DFT (PBEsol) run on Hf6CuAs2 in P-62m (remark: without LO-TO splitting) finished: highest-frequency Γ mode without LO–TO splitting = 228 1/cm
hybrid DFT (HSE06) run on wolframite-type GaTaO4 in P2/c, La substituting for Ta, 1 in 8 finished: calculated widest DOS gap near the Fermi level EF = 3.350 eV, calculated energy gap between occupied and unoccupied states = 0.830 eV, total spin magnetic moment of the cell = 2 μB, maximum spin magnetic moment on a single atom = 0.459 μB [measured: undoped GaTaO4 (P2/c): band gap = 4.61 eV (powder, diffuse reflectance)]
DFT (PBEsol) run on LiTl2TiCl6 in P-3m1, (10-10) surface, 5.9 Å film finished: average DOS within approximately ±0.2 eV of the Fermi level = 0.579 states/eV per atom, spin polarization ratio near the Fermi energy = 99.99 %, maximum spin magnetic moment on a single atom = 0.802 μB
hybrid DFT (HSE06) run on Cd5HgTe6 in No. 5 finished: calculated band gap = 1.21 eV
PBEsol+D3(BJ) run on Ga6Se5S in No. 8, nanosheet, 1 ML (remark: doubtful) finished: ionization potential = 5.70 eV
rVV10 run on LiSrP in No. 194, (11-20) face, thickness t = 10.9 Å (remark: doubtful: it includes the strain energy of another functional's geometry) finished: surface formation energy = 1.03 J/m²
DFT (LDA) run on HInO2 in No. 198, point defect Pb_In, 1 out of 8 (remark: doubtful: the moment doesn't fit the electron count, so bands are partly filled on this k-mesh) finished: total spin magnetic moment of the cell = 0.531 μB, maximum spin magnetic moment on a single atom = 0.205 μB
PET-OMat-S (machine-learned potential) run on LaCoNiP2 in No. 119 finished: incompressibility = 109 GPa
hybrid DFT (HSE06) run on GeSi4C5 in No. 5, point defect C_Si^× (3-fold site), 40-atom cell, chemical potentials of the pure elements (remark: doubtful: it includes the strain energy of another functional's geometry) finished: defect formation enthalpy ΔHf = 2.86 eV
DFT (PBEsol) run on La2PtPd3Al4 in No. 115, point defect Si_Al (site 2 of 3), 1 out of 16 finished: substitution energy = -0.26 eV
hybrid DFT (HSE06) run on Pt3Ni5 in P4/mmm, (110) surface, 3.8 Å film finished: calculated band gap = 0.00 eV
DFT (r2SCAN) run on BiSbSeTe2, point defect V_Sb^× (site 3 of 3) in a sheet, supercell size: 30 atoms (remark: doubtful: the cell, or its vacuum, may be too small for this result) finished: out-of-plane distance between the outermost atoms = 7.501 Å, average outward breathing displacement of the defect's nearest neighbours = 0.279 Å, displacement d_max of the most displaced host atom = 0.853 Å
SG4 run on Y3C2, (11-20) surface slab, about 7 Å thick, with lutetium in place of the outermost yttrium finished: average DOS within approximately ±0.2 eV of the Fermi level = 0.403 states/eV per atom
N12 run on OI-HfO2, (0 1 0) face, thickness t = 15.0 Å (remark: doubtful: it includes the strain energy of another functional's geometry) finished: surface formation energy = 1.79 J/m²
DFT (PBEsol) run on Sc4AgCu in No. 123, (1 1 0) face, thickness t = 9.1 Å finished: surface formation energy = 1.21 J/m²
r2SCAN+D3(BJ) run on Mg3N2 in No. 167, (11-20) face, thickness t = 5.4 Å finished: ionization potential = 2.86 eV